{"formula": "monoclinic hafnia", "experiment": "volume = 11.53 Å³/atom (diffraction)", "xc": "PBEsol", "remark": "doubtful", "volume [Å³/atom]": 11.4}
{"formula": "AlBiO3", "sg": "R3c", "case": "cell parameters taken from BiRuO3", "xc": "LDA (VWN)", "computed smallest direct gap [eV]": 2.743}